DFT results

At the DFT-r2SCAN level, orthorhombic cobalt palladium selenide CoPd2Se2 (space group Ibam) shows a density of 8.91 g/cm³, an energy above competing phases of 62 meV/atom, a cohesive energy of 3.85 eV/atom and a states at Fermi level of 0.48 per eV per atom.
According to DFT-HSE06, orthorhombic lithium lead oxide Li4PbO4 (space group Cmcm) has a volume of 10.8 Å³ per atom. As measured, it has a volume of 10.99 Å³/atom (diffraction).
According to DFT-r2SCAN, monoclinic LiVO3 (space group C2/c) has a density of 3.03 g/cm³, an energy above competing phases of -4 meV/atom and a cohesive energy of 5.48 eV/atom. In the lab, it shows a density of 3.005 g/cm³ (single crystal, Archimedes).
At the DFT-r2SCAN level, orthorhombic potassium nickel oxide K2NiO2 (space group Ibam) shows a volume of 16.7 Å³ per atom. In the lab, K2NiO2 (I4/mmm) shows a volume of 20.06 Å³/atom (diffraction).
According to DFT-HSE06, Cd3BeS4 (space group Pmn21) has a calculated least direct gap of 2.79 eV.
According to DFT-HSE06, monoclinic La2TaSbO8 (space group P2) has a net moment of 0.00 μB per atom.
According to r2SCAN+rVV10, B2 OsSi has a calculated band gap of 0.00 eV. When OsSi (P213) is measured, the band gap is 0.34 eV (direct).
At the r2SCAN+rVV10 level, Al3SbSe4 (space group C2/m) shows a density of 3.95 g/cm³, an energy above competing phases of 30 meV/atom and a cohesive energy of 3.92 eV/atom.